orthorhombic B$_2$FePd [Amm2], +2.4% biaxial strain in the (001) plane; PBE; volume 9.5 Å³ per atom
monoclinic C$_4$Ta$_2$TiV [P2/m], +2% biaxial strain in the (001) plane; LDA (VWN); computed band gap 0.00 eV
cubic lanthanum vanadium trioxide [Pm-3m]; PBEsol; volume 11.3 Å³ per atom [measured: volume = 11.96 Å³/atom (diffraction)]
CeCdCuO4 [I4mm], +1.5% uniaxial strain along [110]; r2SCAN; mean transverse strain -0.397 %
orthorhombic B$_3$CrFe$_2$ [Amm2]; MACE-MPA-0 (machine-learned potential); bulk modulus 233 GPa
cubic strontium titanium trioxide; LDA (VWN); computed band gap 1.78 eV [measured: band gap = 3.3 eV (perovskite)]
anatase hafnium(IV) oxide [I4$_1$/amd]; r2SCAN; energy of formation -3.90 eV per atom [measured: HfO2 (phase not stated): formation enthalpy = -271.5 kcal/mol (298 K)]
tetragonal FeMn [P4/mmm], -1.5% biaxial strain in the (100) plane; LDA (remark: doubtful); volume 9.7 Å³ per atom
Cs2Tl3VO4 [Ibam]; PBE+U; energy of formation -1.44 eV per atom
zinc-blende InAs [F-43m], -3% biaxial strain in the (001) plane; revPBE+D3(BJ); energy relative to the unstrained cell 11.82 meV/atom; mean in-plane stress, positive in tension -2.318 GPa
monoclinic B$_4$Fe$_3$Mn [Pm], +1% biaxial strain in the (001) plane; PBEsol; density of states within about 0.2 eV of the Fermi level 0.614 states/eV per atom; spin polarisation near the Fermi level -68.55 %; largest spin moment on one atom 1.587 μB; energy relative to the unstrained cell 2.238 meV/atom; mean in-plane stress, positive in tension 4.671 GPa
orthorhombic ordered Ta$_{0.25}$Nb$_{0.75}$N [Imm2]; PBEsol; volume 10.6 Å³ per atom